{"compound": "SnGeS4", "space_group": "P2/m", "system": "sheet, N = 2 layers", "method": "LDA", "electron affinity [eV]": 5.92}
{"compound": "tetragonal sodium tetrahydroborate", "space_group": "P4_2/nmc", "system": "neutral missing H atom, cell size N_atoms = 24", "method": "AM05", "total magnetization of the cell [Bohr magnetons]": 1, "highest spin moment of any atom [Bohr magnetons]": 0.321}
{"compound": "BiYO3", "space_group": "P3m1", "system": "(11-20) surface, 5.6 Å film", "method": "HSE06@PBE", "calculated E_g^dir [eV]": 3.495, "expt.": "BiYO3 (defective fluorite-type cubic, Fm-3m): smallest direct gap = 3.6 eV (film, spectroscopic ellipsometry and optical transmission)"}
{"compound": "silver pertechnetate(001) surface", "space_group": "I4_1/a", "system": "11.1 Å thick film", "method": "LDA", "IP [eV]": 7.09}
{"compound": "Cd2SSe(11-20) surface", "space_group": "P3m1", "system": "8.4 Å thick film", "method": "rVV10", "IP [eV]": 6.04}
{"compound": "WMoTe4", "space_group": "Pm", "system": "sheet, 1 layer", "method": "LDA", "remark": "doubtful: it includes the strain energy of another functional's geometry", "heat of formation [eV per atom]": -0.15}
{"compound": "SnSiO4", "space_group": "Pmn21", "system": "(100) surface, 7.4 Å film", "method": "PBEsol+D3(BJ)", "electron affinity [eV]": 5.90}
{"compound": "TiNb2TaC4", "space_group": "P2/m", "method": "optB86b-vdW", "DOS near E_F (about ±0.4 eV) [states/eV per atom]": 0.341}
{"compound": "Si3C(11-20) surface", "space_group": "R3m", "system": "4.9 Å thick film", "method": "PBEsol", "work function φ [eV]": 5.10}
{"compound": "D0c Pt3Al", "method": "PBEsol", "volume per atom [Å3/atom]": 14.5}
{"compound": "SiGeO4", "space_group": "Pnc2", "method": "HSE06@PBE", "calculated width of the largest electronic gap close to E_F [eV]": 5.326, "calculated E_gap (HOMO-LUMO) [eV]": 5.326}
{"compound": "LaTiAl4(11-20) surface", "space_group": "P6/mmm", "system": "4.5 Å thick film", "method": "PET-OMAD-S (machine-learned potential)", "γ_surf [J/m^2]": 1.10}
{"compound": "elemental silver", "system": "(0001) film, ≈12 Å thick, Ag → Ge substitution at the outermost Ag sites", "method": "PBE", "calculated band gap E_g [eV]": 0.00}
{"compound": "γ-CuBr", "space_group": "F-43m", "system": "(110) surface, 10.1 Å film", "method": "r²SCAN", "average nearest-neighbor distance [Å]": 2.400, "extent of the slab's atomic coordinates along the surface normal [Å]": 8.379, "minimum nearest-neighbour distance [Å]": 2.365}
{"compound": "MgHg2(101) surface", "space_group": "I4/mmm", "system": "10.5 Å thick film", "method": "PBEsol", "average nearest-neighbor distance [Å]": 2.928, "extent of the slab's atomic coordinates along the surface normal [Å]": 9.182, "minimum nearest-neighbour distance [Å]": 2.900}
{"compound": "fluorite-type cobalt disilicide(110) surface", "system": "5.6 Å thick film", "method": "rev-vdW-DF2", "work function φ [eV]": 5.05, "expt.": "CoSi2 (Fm-3m): work function = 4.55 eV (polycrystal)"}